First-principles data

## tetragonal Ti₂ZnGa (space group P4/mmm, tetragonal), neutral gallium-on-zinc antisite (Ga_Zn), 32-atom supercell
r²SCAN+D3(BJ)-ATM results
density of states within about 0.4 eV of the Fermi energy: 0.766 states/eV per atom

## orthorhombic TaIr (001) (space group Pmma, orthorhombic), 4.8 Å thin film
r2SCAN results
density of states within about 0.4 eV of the Fermi energy: 0.697 states/eV per atom

## rhombohedral BiTlF₆ (space group R3̄, rhombohedral), lead substitutional on bismuth (Pb_Bi), 1 in every 4 substituted
r2SCAN results
substitution energy E_sub: 1.60 eV

## tetragonal Ru₂CoAl₃ (100) (space group P4/nmm, tetragonal), 4.1 Å thin film
r2SCAN results
remark: doubtful: it includes the strain energy of another functional's geometry
E_surf: 2.45 J m⁻²

## CdSnS2 (space group P4/mmm), neutral Sn vacancy, 32-atom cell, from the pure elements
rVV10 results
ΔEf: 1.10 eV

## orthorhombic Ti₅Ru₆Al (001) (space group Immm, orthorhombic), 12.9 Å thin film
PBEsol results
work function Φ: 4.63 eV

## rhombohedral Mg₂Ti₃AlS₈ (space group R3̄m, rhombohedral), neutral titanium vacancy defect (v_Ti), 28-atom supercell
TM results
density of states within about 0.4 eV of the Fermi energy: 0.339 states/eV per atom
electron spin polarization in an energy window around EF: 48.84 %
total spin moment per cell: 1.964 μB
largest atomic spin magnetic moment: 0.551 μB

## monoclinic ZrIn₁₅S₁₆ (space group Cm, monoclinic)
HSE06 results
calculated widest band gap in the vicinity of the Fermi level: 0.488 eV
calculated energy gap between occupied and unoccupied states: 0.000 eV

## hexagonal Sc₂Ni₁₂P₇ (space group P6̄, hexagonal), neutral scandium vacancy defect (v_Sc) (18-fold site), 42-atom supercell, referenced to the pure elements
r2SCAN results
ΔEf: 3.66 eV

## monoclinic ordered Sr₁.₅Ca₀.₅SCl₂ (space group Pm, monoclinic)
r²SCAN+D3(BJ) results
E_f: -2.71 eV per atom

## monoclinic ordered In₀.₅Ga₀.₅P (010) (space group Cm, monoclinic), 8.0 Å thin film
r²SCAN+SOC results
remark: doubtful: it includes the strain energy of another functional's geometry
E_surf: 0.76 J m⁻²

## cubic manganese diantimonide (space group Pa3̄, cubic)
PBEsol results
elastic stiffness constant C44: 21.74 GPa
largest atomic spin magnetic moment: 3.166 μB
Poisson's ratio νH in the Hill approximation: 0.331
aggregate compressional wave velocity VP: 3.805 km s⁻¹
vt (polycrystal): 1.913 km s⁻¹
Debye temperature from elastic constants: 226.0 K
measured: MnSb2 (Pnnm): ordered moment 2.7 μB (for Mn, 4 K, powder neutron diffraction)

## orthorhombic ordered BaIn₃.₅Al₀.₅ (space group C222, orthorhombic), mercury substitutional on indium (Hg_In) (site 1 of 5), 1 in every 21 substituted
HSE06 results
density of states within about 0.4 eV of the Fermi energy: 0.253 states/eV per atom

## trigonal Li₂SrO₂ (space group P3̄m1, trigonal)
PBEsol results
Hill shear modulus: 53.43 GPa
isotropic Young's modulus in the Voigt–Reuss–Hill (VRH) scheme: 132.3 GPa
elastic stiffness constant C11: 138.3 GPa
elastic stiffness constant C12: 43.22 GPa
elastic stiffness constant C13: 54.79 GPa
elastic stiffness constant C33: 184.1 GPa

## Cr2SbTe6 (space group P-31m), (11-20) surface, 3.5 Å film
HSE06 results
remark: not the ground state
work function Φ: 4.79 eV

## Sr2As (space group I4/mmm), (100) surface, 4.8 Å film
PBEsol+D3(BJ) results
remark: doubtful: it includes the strain energy of another functional's geometry
E_surf: 0.56 J m⁻²

## rhombohedral PuO (space group R3̄m, rhombohedral), neutral plutonium vacancy defect (v_Pu), 28-atom supercell
PBEsol results
avg. 1NN radial relaxation around the defect (+ outward, − inward): 0.078 Å
largest host-atom relaxation distance: 0.085 Å

## cubic Sn₆SiO₈ (space group F4̄3m, cubic), bismuth substitutional on silicon (Bi_Si), 1 in every 4 substituted
r2SCAN results
remark: doubtful
total spin moment per cell: 1 μB

## monoclinic ordered Hg₀.₄Zn₀.₆S₀.₈Se₀.₂ (space group Cm, monoclinic)
r2SCAN results
hole effective mass (harmonic mean over directions): 0.292 m_0

## monoclinic RuIr₂Co (010) (space group Cm, monoclinic), 6.7 Å thin film
PET-OMat-S (machine-learned potential) results
E_surf: 2.78 J m⁻²

## monoclinic Ge₅Si (010) (space group P2₁/m, monoclinic), 6.0 Å thick hydrogen-passivated film
HISS results
IP: 5.19 eV

## Nb4VN5 (space group P-6m2), O substituting for N (site 2 of 3), 1 in 20
HSE06 results
substitution energy E_sub: -1.05 eV

## tetragonal strontium hafnate (space group I4/mcm, tetragonal), silver substitutional on strontium (Ag_Sr), 1 in every 6 substituted
AM05 results
remark: doubtful: the moment doesn't fit the electron count, so bands are partly filled on this k-mesh
total spin moment per cell: 0.900 μB
largest atomic spin magnetic moment: 0.139 μB

## monoclinic Pd₆CuAs (space group C2/m, monoclinic), zinc substitutional on copper (Zn_Cu), 1 in every 4 substituted
HSEsol results
density of states within about 0.4 eV of the Fermi energy: 0.376 states/eV per atom

## monoclinic ordered In₀.₅Al₀.₅Se (100) (space group C2/c, monoclinic), 12.0 Å thin film
LDA results
E_vac − E_CBM: 5.33 eV

## monoclinic Mg₃GaAlN₄ (space group Cc, monoclinic), neutral gallium-on-aluminum antisite (Ga_Al), 36-atom supercell, referenced to the pure elements
PET-OMat-S (machine-learned potential) results
ΔEf: 1.98 eV

## trigonal ordered HfSe₁.₇₅Te₀.₂₅ (space group P3m1, trigonal), iodine substitutional on selenium (I_Se) (site 4 of 7), 1 in every 21 substituted
r²SCAN+D3(BJ) results
length of lattice vector a: 3.768 Å
lattice parameter c: 25.37 Å
mean distance between the dopant and its 3 nearest neighbours: 2.982 Å
volume change per atom: 1.046 %

## ScFeAl2 (space group P4/mmm), neutral Sc-on-Al antisite, 32-atom cell
r2SCAN results
remark: doubtful: it relaxed to a cell whose proportions differ from the given one's by over 8%
density of states within about 0.4 eV of the Fermi energy: 0.552 states/eV per atom
electron spin polarization in an energy window around EF: -3.30 %
total spin moment per cell: 20.91 μB
largest atomic spin magnetic moment: 2.343 μB

## trigonal BaPdSbO₆ (space group P312, trigonal)
MACE-MPA-0 (machine-learned potential) results
remark: without LO-TO splitting
highest optical phonon frequency at Γ: 596 1/cm

## HfNi2Si2 (space group I4/mmm), Cu substituting for Ni, 10% Cu
r²SCAN+rVV10 results
density of states within about 0.4 eV of the Fermi energy: 0.472 states/eV per atom

## Au5In (space group P2/m), (110) surface, 11.4 Å film
WC results
remark: doubtful: the cells may differ in a second way, such as a distortion that only some of them made, so their differences needn't come from the stated change
work function Φ: 4.64 eV

## Cu2GeTe3 (space group Imm2), (010) surface, 18.8 Å film
PBEsol results
E_surf: 0.37 J m⁻²